Simulation summary

Formula & Symmetry & System & Functional & Remark & Result & measured \\
\hline
Pd7Au & Fm-3m & - & r2SCAN & - & lattice constant a 7.871 Å; density 12.83 g/cm³; mean distance to the nearest neighbour 2.783 Å & - \\
cubic Ni$_{3}$Ti & Pm$\bar{3}$m, cubic & keeping the TiRh$_{3}$ lattice & r2SCAN+rVV10 & - & density of states within about 0.2 eV of the Fermi level 0.713 states/eV per atom; mean Fermi velocity 1.438 10⁵ m/s; largest spin moment on one atom 0.000 μB & - \\
FeAuBi3 & P21/m & - & PBEsol+SOC & - & net magnetic moment 0.40 μB per atom & - \\
tetragonal Ag$_{3}$Te$_{2}$ & P4mm, tetragonal & - & HSEsol+SOC & - & volume 24.1 Å³ per atom & - \\
monoclinic AgLa$_{2}$F$_{8}$ & C2/m, monoclinic & - & optB88-vdW & - & calculated band gap 0.00 eV & - \\
orthorhombic Zn$_{7}$S$_{3}$Te$_{4}$ & Imm2, orthorhombic & - & MACE-MPA-0 (machine-learned potential) & without LO-TO splitting & highest zone-center phonon frequency 284 cm⁻¹ & - \\
tetragonal Zn$_{2}$HgMgTe$_{4}$ & P$\bar{4}$m2, tetragonal & - & HSE06 & - & volume 31.7 Å³ per atom & - \\
monoclinic Ga$_{3}$AlTa$_{4}$B$_{4}$ & Cm, monoclinic & - & MACE-MPA-0 (machine-learned potential) & - & formation energy -0.47 eV per atom & - \\
trigonal Al$_{3}$InSbAs$_{3}$ & P3m1, trigonal & keeping the GaAl$_{3}$SbAs$_{3}$ lattice & r2SCAN & - & mean distance to the nearest neighbour 2.469 Å; mean distance from the In site to its 4 nearest neighbours 2.566 Å & - \\
zinc-blende AlP & F-43m & -0.5% biaxial strain in the (110) plane & r2SCANh & - & volume 20.3 Å³ per atom & - \\
palmierite-type Nb$_{2}$Ba$_{3}$O$_{8}$ & - & -2.4% biaxial strain parallel to (0001) & r2SCAN & - & calculated smallest direct gap 5.446 eV & - \\
triclinic In$_{2}$YCsI$_{4}$Br$_{2}$ & P1, triclinic & -1% [001] uniaxial strain & r2SCAN0 & - & calculated smallest direct gap 3.999 eV & - \\
monoclinic CdBaH$_{2}$O$_{2}$F$_{2}$ & Pm, monoclinic & - & PBEsol+D3(BJ) & - & mean electron effective mass 0.46 electron masses & - \\
YFeOSe2 & C2/m & - & PBEsol & - & Poisson's ratio (Hill average) 0.293; longitudinal speed of sound in a polycrystal 5.125 km/s; transverse speed of sound in a polycrystal 2.775 km/s; elastic Debye temperature 366.8 K & - \\
orthorhombic V$_{2}$HfC$_{2}$ & Immm, orthorhombic & - & PBEsol & - & bulk modulus 215 GPa & - \\
monoclinic CuAuRb$_{2}$Se$_{2}$ & C2/m, monoclinic & keeping the Rb$_{2}$AuCuTe$_{2}$ lattice & PBEsol & - & lowest optical phonon at the zone centre (negative if imaginary) 25.14 cm⁻¹ & - \\
monoclinic SnLi$_{2}$Rb$_{2}$O$_{4}$ & C2/m, monoclinic & - & SevenNet-l3i5+D3(BJ) (machine-learned potential) & - & volume 13.7 Å³ per atom & - \\
tetragonal Fe$_{3}$GeAl$_{2}$ & P4/mmm, tetragonal & - & PBEsol+DMFT & - & largest lasting moment of a d shell in the paramagnet 0.499 μB; largest instantaneous moment of a d shell 1.686 μB; mass enhancement of the quasiparticles 1.555 & - \\
Ti2S3Se & Pm & - & vdW-DF-cx & - & density of states within about 0.2 eV of the Fermi level 0.210 states/eV per atom & - \\
trigonal Y$_{2}$Cs$_{2}$S$_{3}$Te & P3m1, trigonal & -1.5% biaxial strain parallel to (0001) & r2SCAN & - & strain normal to the (0001) plane 0.833 % & - \\
HfAg3S4 & P-43m & - & PBEsol & - & density of states within about 0.2 eV of the Fermi level 0.849 states/eV per atom; shear modulus (Hill average) 10.20 GPa; Young's modulus (Hill average) 27.21 GPa; elastic constant C11 59.02 GPa; elastic constant C12 11.52 GPa; elastic constant C44 5.31 GPa & - \\
CsLiGeF6 & P312 & +1.5% biaxial strain in the (0001) plane & r2SCAN & - & energy relative to the unstrained cell 1.205 meV/atom; mean in-plane stress, positive in tension 0.748 GPa & - \\
monoclinic CoTa$_{5}$ & C2/m, monoclinic & - & LDA & - & density of states within about 0.2 eV of the Fermi level 0.764 states/eV per atom & - \\
rhombohedral FeV$_{3}$Nb$_{2}$ & R$\bar{3}$m, rhombohedral & -1.5% biaxial strain parallel to (0001) & r2SCAN & - & lattice constant a 4.946 Å; lattice constant c 12.11 Å; density 7.656 g/cm³; mean distance to the nearest neighbour 2.609 Å; shortest distance from Fe to its first shell of neighbours 2.473 Å; longest distance from Fe to its first shell of neighbours 2.473 Å & - \\
tetragonal CdAlIr$_{4}$Sr$_{4}$Si$_{2}$ & I4mm, tetragonal & - & PBEsol & - & lowest optical phonon at the zone centre (negative if imaginary) 71.60 cm⁻¹ & - \\
rock-salt InAs & Fm-3m & - & rev-vdW-DF2 & - & volume 23.4 Å³ per atom & InAs (F-43m): volume 27.79 Å³/atom (diffraction) \\
monoclinic Cd$_{2}$Hg$_{2}$Se$_{3}$Te & Pm, monoclinic & +1.5% biaxial strain parallel to (100) & LDA & - & lowest optical phonon at the zone centre (negative if imaginary) 22.35 cm⁻¹ & - \\
hexagonal barium bromide & - & - & r2SCAN & without LO-TO splitting & highest zone-center phonon frequency 139 cm⁻¹ & - \\
rhombohedral SbCrF$_{6}$ & R$\bar{3}$, rhombohedral & - & PBEsol & doubtful & hole mass (harmonic mean over directions) 4.102 m_e & - \\
monoclinic HgZnSSe & Cc, monoclinic & - & PBEsol & doubtful: the gap is so narrow that the bands may be inverted & hole mass (harmonic mean over directions) 0.076 m_e & - \\
Sr2Zn4GaSnGe2 & Amm2 & - & r2SCAN & - & volume 21.2 Å³ per atom & - \\
trigonal MoTa$_{5}$ & P$\bar{3}$m1, trigonal & - & EAM (force field) & - & shear modulus (Hill average) 75.12 GPa; Young's modulus (Hill average) 200.6 GPa; elastic constant C11 312.4 GPa; elastic constant C12 154.6 GPa; elastic constant C13 142.2 GPa; elastic constant C33 321.6 GPa & - \\